GGA-PBEsol gives Rb2LuGaBrCl5 (P1) a static dielectric constant of 11.9.
GGA-PBEsol gives CaAuO2 (C2/m) (on the lattice of SrAuO2) a static dielectric constant of 26.9.
GGA-PBEsol predicts that rutile GeO2 has a static dielectric constant of 14.1. In the lab, GeO2 (P42/mnm) shows a static permittivity of 14.5 (single crystal, in the basal plane, infrared reflectance).
r2SCAN meta-GGA predicts that magnesium cadmium zinc telluride (MgCdZnTe3) (Imm2) has a static dielectric constant of 9.5.
GGA-PBEsol gives BaRaCaSO6 (F-43m) a static dielectric constant of 17.1.
GGA-PBEsol predicts that Zn6Se5S (P31m) has a static dielectric constant of 9.8.
GGA-PBEsol predicts that rubidium lithium scandium arsenide (RbLi2ScAs2) (P-3m1) (remark: doubtful) has a static dielectric constant of 28.3.
r2SCAN meta-GGA gives potassium cadmium tin sulfide (K2CdSnS4) (I-42m) (under 1.5 GPa pressure) a static dielectric constant of 8.1.
GGA-PBEsol predicts that BeCaSnSiP4 (I-4) (remark: doubtful) has a static dielectric constant of 14.2.
DFT-LDA gives Mg2HgZnTe3Se (Pm) (remark: doubtful) a static dielectric constant of 11.4.
GGA-PBEsol gives Ca5TeSe4 (Immm) (at 1 GPa) a static dielectric constant of 12.2.
GGA-PBEsol gives Ag2CdZn3Ga2S8 (P1) a static dielectric constant of 9.5.
GGA-PBEsol predicts that K2BaCd2O4 (C2/m) has a static dielectric constant of 11.2.
r2SCAN meta-GGA predicts that cadmium thorium fluoride (CdThF6) (Fm-3m) has a static dielectric constant of 5.6.
r2SCAN meta-GGA predicts that lithium silver bismuth bromide (Li2AgBiBr6) (R3) has a static dielectric constant of 14.7.
GGA-PBEsol predicts that Ca2MgB2O6 (C2/m) has a static dielectric constant of 15.3.
r2SCAN+D4 predicts that CsKAuP (P21/m) (at 2 GPa) (remark: doubtful) has a static dielectric constant of 10.8.
GGA-PBEsol predicts that K4GaI5 (I4) has a static dielectric constant of 9.2.
GGA-PBEsol gives zinc tin fluoride (ZnSnF6) (R-3) (+3% (0001) biaxial strain) a static dielectric constant of 6.2.
r2SCAN+D3(BJ) predicts that LiInO2 (I-42d) has a static dielectric constant of 7.7.
r2SCAN meta-GGA predicts that SiO2 (P21/c) has a static dielectric constant of 4.0. Experiment gives SiO2 (amorphous, fused quartz) a static permittivity of 3.9 (at 1 MHz).
GGA-PBEsol predicts that AgSbF6 (R-3) (at 12 GPa) (remark: doubtful) has a static dielectric constant of 6.4.
r2SCAN meta-GGA gives NaLiCdTiO4 (I-4) (under biaxial strain of +3% in the (001) plane, other dimensions fixed) a static dielectric constant of 8.6.
GGA-PBEsol predicts that CaSiN2 (I-42d) has a static dielectric constant of 14.9.
r2SCAN+D3(BJ)-ATM predicts that Al4CO4 (Cmc21) (+2% uniaxial strain along [010]) has a static dielectric constant of 5.9.
GGA-PBEsol gives half-Heusler TaIrSn a static dielectric constant of 26.8.
r2SCAN meta-GGA predicts that magnesium cadmium zinc selenide (Mg2CdZnSe4) (Pmm2) has a static dielectric constant of 8.1.
GGA-PBEsol gives Ca2MgPAs (Cmc21) (under biaxial strain of +2.4% in the (010) plane, other dimensions fixed) a static dielectric constant of 17.3.
GGA-PBEsol gives Zn4SiGeO8 (F-43m) a static dielectric constant of 12.6.
GGA-PBEsol gives yttrium palladium oxide (Y2Pd2O5) (P42/m) a static dielectric constant of 18.9.
GGA-PBEsol gives monoclinic Ba2BiTaO6 (+1% axial strain in the [001] direction) a static dielectric constant of 83.8.
GGA-PBEsol predicts that Zr2SiGeO8 (I-4m2) (+2% (110) biaxial strain) has a static dielectric constant of 15.4.